Ti2PbBaO6 (space group Amm2) by DFT-PBEsol => volume 12.5 Å³/atom
ThPt2Si2 (space group P4/nmm) by CHGNet 0.3.0 (machine-learned potential) => volume 18.1 Å³/atom
Cd3SeTe2 (space group Cm) by MACE-MPA-0 (machine-learned potential) => volume 34.5 Å³/atom
Ni3RuGe4 (space group Pm), uniaxially strained by +3.6% along [001] by SevenNet-0 (machine-learned potential) (remark: doubtful: it relaxed to a cell whose proportions differ from the given one's by over 8%) => volume 14.1 Å³/atom
WHfSi (space group P3m1) by vdW-DF2 => volume 19.0 Å³/atom
MoTa (space group Pm-3m) by DFT-PBEsol => volume 16.3 Å³/atom
SnHfSr2O6 (space group P4/mmm), relaxed from P4mm by DFT-PBEsol => volume 13.6 Å³/atom
NiPdPtCo (space group Cmmm) by DFT-PBE => volume 13.4 Å³/atom
K2CaC2O6 (space group R-3m), -1% biaxial strain in the (0001) plane by PET-OMAD-S (machine-learned potential) => volume 13.5 Å³/atom; vs experimental value: unstrained K2CaC2O6 (R-3m): volume = 13.83 Å³/atom (diffraction)
TiZnCdSe4 (space group I-4), (001) plane strained biaxially by +3% by PET-OMAD-S (machine-learned potential) => volume 25.9 Å³/atom
cubic titanium monocarbide, at 4 GPa by DFT-PBEsol => volume 9.8 Å³/atom; vs experimental value: TiC (Fm-3m) at ambient pressure: volume = 10.13 Å³/atom (diffraction)
BAl3As4 (space group Pm) by MACE-MPA-0+D3(BJ) (machine-learned potential) => volume 20.5 Å³/atom